{"formula": "RuIr2 intermetallic", "sg": "Immm, orthorhombic", "xc": "DFT (r2SCAN)", "E_f [eV atom⁻¹]": -0.04}
{"formula": "La2ZnO4 (lanthanum zinc oxide)", "sg": "P42/ncm, tetragonal", "xc": "DFT (r2SCAN)", "shear modulus [GPa]": 52, "E [GPa]": 138}
{"formula": "LaPdSn intermetallic", "sg": "P63/mmc, hexagonal", "xc": "DFT (r2SCAN)", "bulk modulus B [GPa]": 70}
{"formula": "TiTaN (titanium tantalum nitride)", "sg": "P2/m, monoclinic", "case": "(10-1) facet", "xc": "DFT (r2SCAN)", "surface energy γ [J/m^2]": 2.82}
{"formula": "Zr4PtAl intermetallic", "sg": "I422, tetragonal", "case": "(100) facet", "xc": "DFT (r2SCAN)", "surface energy γ [J/m^2]": 1.94}
{"formula": "K2Cu2GeSe4", "sg": "Ibam, orthorhombic", "xc": "r²SCAN+rVV10", "volume per atom [Å³/atom]": 23.9}
{"formula": "Pt6AlGe (platinum aluminum germanide)", "sg": "I-42m, tetragonal", "case": "temperature: 1600", "xc": "PET-MAD, by heating in classical dynamics", "temperature of the first symmetry change of the time-averaged structure in molecular dynamics with a universal interatomic potential [K]": 1450}
{"formula": "zircon-type ScPO4", "case": "point defect Ni_i", "xc": "the study of a defect (r²SCAN, against HSE06's band edges)", "defect formation energy (DFE) with EF at the center of the band gap, under defect-favoring growth conditions [eV]": 3.23, "energy to form the interstitial from its elemental reservoir at a mid-gap Fermi level [eV]": 3.23}
{"formula": "Y5Sb3 (yttrium antimonide)", "sg": "P63/mcm, hexagonal", "case": "point defect Va_Y (q = 0)", "xc": "DFT (PBEsol)", "change in total cell magnetization due to one vacancy [μ_B]": 0.00}
{"formula": "Na3Mn2SbO6", "sg": "C2/m, monoclinic", "xc": "DFT (r2SCAN)", "calculated energy band gap [eV]": 1.24}
{"formula": "Mg2CdTeSe2", "sg": "Cmc21, orthorhombic", "xc": "the study of doping limits (r²SCAN+rVV10, against HSE06's band edges)", "n-type Fermi-level limit below EC [eV]": -0.078, "lowest Fermi level attainable by p-type doping, referenced to the VBM [eV]": 0.13}
{"formula": "Dy3Ni2B2N3(110) surface", "sg": "I4/mmm, tetragonal", "case": "spin polarization neglected", "xc": "DFT (r2SCAN)", "surface energy γ [J/m^2]": 1.56}
{"formula": "CsEr2Ag3Te5", "sg": "Cmcm", "xc": "r²SCAN+rVV10", "bulk modulus B [GPa]": 39}
{"formula": "CaHgO2", "sg": "R-3m", "case": "(01-12) surface", "xc": "DFT (r2SCAN)", "IP [eV]": 5.44}
{"formula": "PbSnTeSe", "sg": "R3m, rhombohedral", "xc": "HSE06+D3", "calculated minimum vertical gap between the valence and conduction bands [eV]": 0.34, "mass density [g/cc]": 7.61, "E_compound − E_competing phases [meV per atom]": 29}
{"formula": "Y12Co6Te (yttrium cobalt telluride)", "sg": "Im-3, cubic", "xc": "DFT (r2SCAN)", "volume per atom [Å³/atom]": 24.4}
{"formula": "Ti3SnO7 (titanium tin oxide)", "sg": "P21, monoclinic", "xc": "DFT (r2SCAN)", "bulk modulus B [GPa]": 147}
{"formula": "trirutile-type MgTa2O6", "xc": "r²SCAN, of the electrons alone, at long wavelengths", "optical anisotropy Δn": 0.099, "optical index n": 2.165, "experimental value": "refractive index 2.18 (along c, direct focusing in a polarizing microscope)"}
{"formula": "Zn2Sn2SbP3", "sg": "C2, monoclinic", "case": "point defect H_i", "xc": "r²SCAN+rVV10, against HSE06's band edges", "energy separation between the deepest defect level and the nearest band edge [eV]": 0.34, "donor ionisation energy (EC − ED) [eV]": 0.34, "acceptor ionization energy [eV]": 0.71, "ΔE_form(H_i, q = +1) at the VBM [eV]": 0.92}
{"formula": "Hf2ZrO", "sg": "Cc", "case": "(110) surface", "xc": "r²SCAN+rVV10", "surface energy γ [J/m^2]": 2.34}
{"formula": "delafossite PrCuO2(01-12) surface", "xc": "the study of adsorption in HSE06+D4 (starting from r²SCAN's structures)", "hydrogen adsorption energy E_ads at the HSE06-D4 level [eV]": 0.96}
{"formula": "Na4SiO4", "sg": "P-1", "xc": "r²SCAN+rVV10", "net magnetization [Bohr magnetons per atom]": 0.00}
{"formula": "AgCd2InSe4", "sg": "I-42m", "case": "(102) surface, slab: large", "xc": "the study of adsorption in HSE06+D4 (starting from r²SCAN+rVV10's structures)", "remark": "at this coverage", "hydrogen adsorption energy E_ads at the HSE06-D4 level [eV]": 0.82}
{"formula": "MnZrI6", "sg": "P-31c", "case": "(11-22) surface", "xc": "r²SCAN+rVV10", "surface energy γ [J/m^2]": 0.22}
{"formula": "ordered Mg0.5Zn0.5Te", "sg": "P3m1, trigonal", "xc": "hybrid DFT (HSE06)", "net magnetization [Bohr magnetons per atom]": 0.00}
{"formula": "4H-Ge", "sg": "P63/mmc", "case": "As on Ge's site", "xc": "a hydrogen-like model (on r²SCAN's band mass)", "remark": "a hydrogen-like estimate", "donor level below the CBM (HSE06) [eV]": 0.01, "deepest defect transition level measured from the nearer of the VBM and CBM (HSE06) [eV]": 0.01}
{"formula": "Cu16Hg7ReSi8Te24S8", "sg": "Cm, monoclinic", "xc": "DFT (r2SCAN)", "calculated energy band gap [eV]": 0.00}
{"formula": "Mg2AsN3", "sg": "Imm2, orthorhombic", "xc": "DFT (r2SCAN)", "E_f [eV atom⁻¹]": -0.57}
{"formula": "ordered BiTe0.5S2.5", "sg": "Pmmn, orthorhombic", "xc": "r²SCAN+rVV10", "volume per atom [Å³/atom]": 27.2}
{"formula": "Ag8ZrTe6 (silver zirconium telluride)", "sg": "R-3, rhombohedral", "xc": "r²SCAN+rVV10", "shear modulus [GPa]": 19, "E [GPa]": 49}
{"formula": "KSbTeO6(211) surface", "sg": "Imma, orthorhombic", "xc": "DFT (r2SCAN)", "remark": "may be polar", "surface energy γ [J/m^2]": 1.24}
{"formula": "Pr24Mg7Pt intermetallic", "sg": "P4/mmm, tetragonal", "xc": "DFT (r2SCAN)", "volume per atom [Å³/atom]": 32.0}